Q: What does r2SCAN give for EuCdC2O6 (R-3)?
A: The density is 4.98 g/cm³, the energy above competing phases is 28 meV/atom, the cohesive energy is 5.47 eV/atom and the states at Fermi level is 0.11 per eV per atom.

Q: What does r2SCAN give for BiLa2CsO6 (F-43m)?
A: The net magnetic moment is 0.00 μB/atom.

Task: estimate the r2SCAN+D3 result for Hg2TeI (Cmcm).
Answer: density 7.61 g/cm³ and energy above competing phases 51 meV/atom

When AgSbS2 (miargyrite, C2/c) is measured, the density is 5.25 g/cm³. When AgSbS2 (miargyrite, monoclinic, Cc) is measured, the band gap is 1.72 eV (powder, diffuse reflectance spectroscopy).
Task: estimate the HSE06 result for AgSbS2 (Fd-3m).
Answer: calculated least direct gap 1.73 eV, density 5.68 g/cm³ and energy above competing phases 95 meV/atom

Task: estimate the r2SCANh result for AlBe2CuSe4 (I-4).
Answer: volume 19.2 Å³/atom

Q: What does HSE06 give for TlCs3F6 (I4/mmm)?
A: The calculated least direct gap is 5.92 eV.

Q: What does r2SCAN give for ZnMgSc2Si2 (Immm)?
A: The shear modulus is 62 GPa and the Young's modulus is 150 GPa.

Q: What does r2SCAN+rVV10 give for CuMn2RbAs2 (I4/mmm)?
A: The volume is 23.1 Å³/atom.